Computed values

We ran HSE06 hybrid DFT on Al2MnV [F-43m, no. 216] ([110] axis strained uniaxially by -3%) and found that its computed smallest direct gap is 0.590 eV, its energy relative to the unstrained cell is 3.541 meV/atom and its uniaxial stress, positive in tension is -3.233 GPa.

When PbSiS2Se2 [C2, no. 5] is calculated with HSE06 hybrid DFT, the computed smallest direct gap is 1.695 eV and the hole mass (harmonic mean over directions) is 0.697 m_e.

When MgZnO2 [P4/mmm] (-0.5% uniaxial strain along [110]) is calculated with GW (G₀W₀@r²SCAN), the computed smallest direct gap is 5.060 eV. Measurements on MgZnO2 (alloy, P63mc) find a band gap of 4.5 eV (film).

When MgTe [P42/mnm] (at 2 GPa) is calculated with B1WC, the computed smallest direct gap is 3.468 eV. As measured, MgTe (F-43m) at ambient pressure has a band gap of 3.5 eV (quoted in the Experimental column of Table 1).

We ran r²SCAN+D3(BJ) on quartz (silicon(IV) oxide) [P3_221, no. 154] (under +6.75% shear between [1-100] and [0001]) and found that its computed smallest direct gap is 6.860 eV. Measurements on unstrained SiO2 (P42/mnm) find an optical gap of 8.75 eV (single crystal, 290 K, optical absorption threshold).

We ran HSE06 hybrid DFT on VLi5O5 [C2/m, no. 12] and found that its computed smallest direct gap is 3.025 eV.

We ran optPBE-vdW on OsNaKO4 [I-4, no. 82] and found that its computed smallest direct gap is 1.345 eV.

When Sr4AsBiO [I4mm, no. 107] is calculated with optPBE-vdW, the computed smallest direct gap is 1.208 eV.

When ordered Ba0.8Ca0.2S [R-3m, no. 166] is calculated with TASK, the computed smallest direct gap is 3.837 eV.

When InAuHf [F-43m, no. 216] is calculated with HSE06 hybrid DFT, the computed smallest direct gap is 1.177 eV.

We ran DFT (PBEsol) on ordered BeSe0.4Te0.6 [I-4m2, no. 119] and found that its computed smallest direct gap is 1.800 eV.

We ran PBEsol0 on Sc2S2Te [Immm, no. 71] (+1.5% (100) biaxial strain) and found that its computed smallest direct gap is 2.788 eV.